{"formula": "As1 In3 P2", "sg": "P3m1, trigonal", "xc": "MACE-MPA-0+D3(BJ) (machine-learned potential)", "volume [Å3/atom]": 26.8}
{"formula": "2H-silicon carbide", "sg": "P63mc, hexagonal", "xc": "GFN1-xTB (tight binding)", "volume [Å3/atom]": 11.3, "lab value": "volume = 10.34 Å³/atom (diffraction)"}
{"formula": "ScBi2SbTe6", "sg": "Cm", "xc": "PET-MAD-S 1.6+D3(BJ) (machine-learned potential)", "volume [Å3/atom]": 33.0}
{"formula": "Li3 P1 S2 Se2", "sg": "Fmm2, orthorhombic", "xc": "PET-OMat-S+D3(BJ) (machine-learned potential)", "volume [Å3/atom]": 20.1}
{"formula": "O6 Te1 Y2", "sg": "R-3, rhombohedral", "xc": "DFT (PBEsol)", "volume [Å3/atom]": 17.0, "lab value": "O6 Te1 Y2 (P212121): volume = 13.08 Å³/atom (293 K, diffraction)"}
{"formula": "rutile ruthenium dioxide", "xc": "SevenNet-0 (machine-learned potential)", "volume [Å3/atom]": 10.8, "lab value": "volume = 10.46 Å³/atom (diffraction)"}
{"formula": "Ca2SiCO6", "sg": "R32", "xc": "MACE-MPA-0 (machine-learned potential)", "volume [Å3/atom]": 13.6}
{"formula": "InGaN2", "sg": "Pmn21", "xc": "PET-OMat-S+D3(BJ) (machine-learned potential)", "volume [Å3/atom]": 13.5}
{"formula": "Co3NiAl4 intermetallic", "sg": "Im-3m, cubic", "xc": "MEAM (force field)", "volume [Å3/atom]": 11.7}
{"formula": "Ga2Al3B3N8", "sg": "Pm", "xc": "rev-vdW-DF2", "volume [Å3/atom]": 9.0}
{"formula": "Ba3ZrSn2O9 (barium zirconium tin oxide)", "sg": "P-3m1, trigonal", "xc": "MACE-MPA-0 (machine-learned potential)", "volume [Å3/atom]": 14.9}
{"formula": "Hf3WO8", "sg": "Cmmm", "xc": "DFT (PBE)", "volume [Å3/atom]": 12.6}
{"formula": "Pt (platinum)", "sg": "Fm-3m, cubic", "xc": "DFT (r2SCAN)", "volume [Å3/atom]": 15.3, "lab value": "volume = 15.08 Å³/atom (diffraction)"}
{"formula": "epsilon-tantalum nitride", "sg": "P-62m, hexagonal", "xc": "PET-OMAD-S (machine-learned potential)", "volume [Å3/atom]": 11.2, "lab value": "volume = 11.34 Å³/atom (diffraction)"}
{"formula": "CoNiCu2 intermetallic", "sg": "Pmmm, orthorhombic", "xc": "DFT (PBEsol)", "volume [Å3/atom]": 10.9}
{"formula": "CsKTeCl6", "sg": "F-43m", "xc": "PET-OMAD-S+D3(BJ) (machine-learned potential)", "volume [Å3/atom]": 27.8}
{"formula": "rock-salt indium monoselenide", "xc": "DFT (r2SCAN)", "volume [Å3/atom]": 25.3}
{"formula": "ω-zirconium", "xc": "ADP (force field)", "volume [Å3/atom]": 22.7, "lab value": "Zr (Im-3m): volume = 23.72 Å³/atom (diffraction)"}
{"formula": "Bi2Te3 (bismuth telluride)", "sg": "R-3m, rhombohedral", "xc": "PET-OMat-S+D3(BJ) (machine-learned potential)", "volume [Å3/atom]": 33.8, "lab value": "volume = 33.95 Å³/atom (diffraction)"}
{"formula": "InAlSb2 (indium aluminum antimonide)", "sg": "R3m, rhombohedral", "xc": "PET-MAD-S 1.6 (machine-learned potential)", "volume [Å3/atom]": 32.1}
{"formula": "Mg6 S2 Se1 Te3", "sg": "P-62m, hexagonal", "xc": "PET-OMAD-S (machine-learned potential)", "volume [Å3/atom]": 22.1}
{"formula": "CuAl2", "sg": "Cmmm", "xc": "DFT (PBEsol)", "volume [Å3/atom]": 14.3, "lab value": "CuAl2 (I4/mcm): volume = 14.96 Å³/atom (diffraction)"}
{"formula": "Ga2AlInS6 (gallium aluminum indium sulfide)", "sg": "R3, rhombohedral", "xc": "revPBE+D3(BJ)", "volume [Å3/atom]": 18.5}
{"formula": "AgCuZn3 intermetallic", "sg": "P3m1, trigonal", "xc": "DFT (PBE)", "volume [Å3/atom]": 16.2}
{"formula": "SrSi2", "sg": "P-3m1", "xc": "DFT (PBEsol)", "volume [Å3/atom]": 22.9, "lab value": "SrSi2 (P4332): volume = 23.26 Å³/atom (diffraction)"}
{"formula": "BaCaHfSnO6", "sg": "I-4", "xc": "DFT (PBE)", "volume [Å3/atom]": 13.9}
{"formula": "HfSnO4", "sg": "Cmmm", "xc": "DFT (PBEsol)", "volume [Å3/atom]": 12.3}
{"formula": "AuGa", "sg": "Pnma", "xc": "DFT (PBE)", "volume [Å3/atom]": 18.4, "lab value": "volume = 17.14 Å³/atom (diffraction)"}
{"formula": "TaNb3C4 (tantalum niobium carbide)", "sg": "R-3m, rhombohedral", "xc": "PET-OMat-S (machine-learned potential)", "volume [Å3/atom]": 11.4}
{"formula": "SiS2", "sg": "P3221", "xc": "PET-OMAD-S+D3(BJ) (machine-learned potential)", "volume [Å3/atom]": 19.9, "lab value": "SiS2 (I-42d): volume = 21.34 Å³/atom (diffraction)"}
{"formula": "MgCuO2 (magnesium copper oxide)", "sg": "I41/amd, tetragonal", "xc": "SevenNet-0 (machine-learned potential)", "volume [Å3/atom]": 9.9}
{"formula": "Al4 As3 P1", "sg": "P-43m, cubic", "xc": "DFT (PBEsol)", "volume [Å3/atom]": 22.2}